monoclinic SnHfSe4 (No. 10), 2D sheet, 2L / PBE+D3(BJ) / work function 5.8 eV
HfTaSe4 (P2/m), sheet, 2 layers / PBE+D3(BJ) / work function 4.8 eV
rhombohedral MoW4 (0001) surface (No. 166), 13.7 Å thick film / GGA-PBE / work function 4.2 eV
FeB-type TiSi (001) surface, 10.0 Å thick film / GGA-PBEsol / work function 4.1 eV
MoReS4 (Pm), sheet, 1 layer / PBE+D3(BJ) / work function 4.5 eV
gupeiite (Fe3Si), (110)-oriented surface, 5.9 Å thick film / r²SCAN / work function 4.7 eV
orthorhombic WNbSi4 (100) surface (No. 65), 4.6 Å thick film / GGA-PBEsol / work function 4.3 eV
orthorhombic Cu3Ni2 (001) surface (No. 71), 18.6 Å thick film / vdW-DF-C09 / work function 4.8 eV
monoclinic InSc2N3 (100) surface (No. 11), 5.5 Å thick film / GGA-PBE / work function 5.0 eV
tetragonal Sn2Al2FeMn (001) surface (No. 115), 17.9 Å thick film / GGA-PBEsol / work function 4.6 eV
orthorhombic Ti2SiGe (100) surface (No. 31), 7.3 Å thick film / r²SCAN / work function 3.9 eV
zinc-blende FeN (F-43m), (110) surface, 10.3 Å film / RPBE (remark: doubtful) / work function 4.9 eV
SrCu2N2 (P2/m), (110) surface, 10.0 Å film / GGA-PBE / work function 3.6 eV
Fe2CoNi (P4/mmm), (110) surface, 8.1 Å film / LDA / work function 5.1 eV
trigonal MoSiC2 (11-20) surface (No. 156), 9.3 Å thick film / GGA-PBEsol / work function 4.6 eV
2H-TaS2 (No. 194), 2D sheet, 4L / r²SCAN / work function 6.1 eV; vs expt.: TaS2 (P63/mmc): work function = 5.6 eV
monoclinic Ga8LiNa (010) surface (No. 12), 6.3 Å thick film / GGA-PBEsol / work function 4.0 eV
TiPtSi2 (Pmn21), (100) surface, 8.1 Å film / r²SCAN / work function 4.4 eV
InBeN (Cmce), (001) surface, 10.1 Å film / GGA-PBE / work function 4.3 eV
MnP-type PdSi (Pnma), (001) surface, 9.3 Å film / GGA-PBE / work function 4.7 eV
orthorhombic NbTaHfC3 (010) surface (No. 44), 6.7 Å thick film / GGA-PBEsol / work function 3.4 eV
monoclinic MoWSi4 (100) surface (No. 12), 15.6 Å thick film / GGA-PBE / work function 4.4 eV
rutile-type IrO2 (001) surface, 8.0 Å thick film / GGA-PBE / work function 5.1 eV
B19 IrW (100) surface, 8.9 Å thick film / WC / work function 5.1 eV